Calculated properties

1. Al1 As2 Ga2 Sb1 (I-4m2), under biaxial strain of +0.5% in the (001) plane: GGA-PBE volume 25.9 Å³ per atom
2. Co1 Hf1 La2 O6 (P4/mmm): PET-OMat-S (machine-learned potential) volume 13.2 Å³ per atom
3. cobalt pentlandite (Co9S8), under biaxial strain of +0.75% in the (110) plane: r²SCAN volume 13.6 Å³ per atom [observed: unstrained Co9S8 (Fm-3m): volume 14.39 Å³/atom (diffraction)]
4. Sc4YN5 (I4/mmm): GGA-PBE volume 12.3 Å³ per atom
5. Al6 Ga1 Sb7 (I-4m2): PET-OMat-S+D3(BJ) (machine-learned potential) volume 29.1 Å³ per atom
6. In2 S1 Se2 (P3m1), P = 1.5 GPa: PBE+D3(BJ) volume 23.6 Å³ per atom
7. Ag1 La1 O2 (R-3m), uniaxial [0001] strain of +1%: LDA volume 18.8 Å³ per atom
8. monoclinic Ba2BiTaO6, under biaxial strain of -1% in the (100) plane: PET-OMAD-S (machine-learned potential) volume 15.4 Å³ per atom
9. Cu1 F1 Ge1 P1 (P4/mmm): GGA-PBE volume 15.3 Å³ per atom
10. zinc-blende GaAs (F-43m): r2SCAN+rVV10 volume 22.5 Å³ per atom [observed: volume 22.59 Å³/atom (diffraction)]
11. Ge3 Pb1 (P3m1): LAK volume 29.2 Å³ per atom
12. MnCoAs (P4/nmm): LDA volume 12.0 Å³ per atom
13. Ge1 Nb2 Si5 V1 (I4mm), P = 9 GPa: LDA volume 13.4 Å³ per atom
14. MnCo6Pt (P4/mmm), -2% uniaxial strain along [110]: GGA-PBEsol (remark: doubtful) volume 10.9 Å³ per atom
15. YSc3Al2N6 (Cm): PET-MAD-S 1.6 (machine-learned potential) volume 11.4 Å³ per atom
16. C2 Mg1 Sc2 (P-6m2): GGA-PBE volume 15.7 Å³ per atom